Simulation summary

Formula, Symmetry, Case, Functional, Remark, Volume [Å³ per atom], experimental value
palladium arsenide Pd2As, Cmc21, "(001) biaxial strain, ε = -2.4%", r2SCAN, -, 15, unstrained Pd2As (Cmc21): volume = 14.98 Å³/atom (diffraction)
Cr2Se2ClI, Pmm2, -, r2SCAN+rVV10, -, 24, -
Cd7ZnSeTe7, R3m, -1% biaxial strain in the (0001) plane, r2SCAN, -, 33, -
nickel gallium germanide Ni4Ga3Ge, R3, -, MACE-MPA-0 (machine-learned potential), -, 13, -
Gd-Rh-Al compound Gd2Rh3Al, R-3m, -, MACE-MPA-0 (machine-learned potential), -, 18, -
KYSiSe2S2, P21, -, r2SCAN, -, 27, -
Sc-Hf-In compound Sc2HfIn, P4/mmm, -, LDA, -, 21, -
Mn-Ga compound MnGa4, Im-3m, -, HSE06, not the ground state, 17, -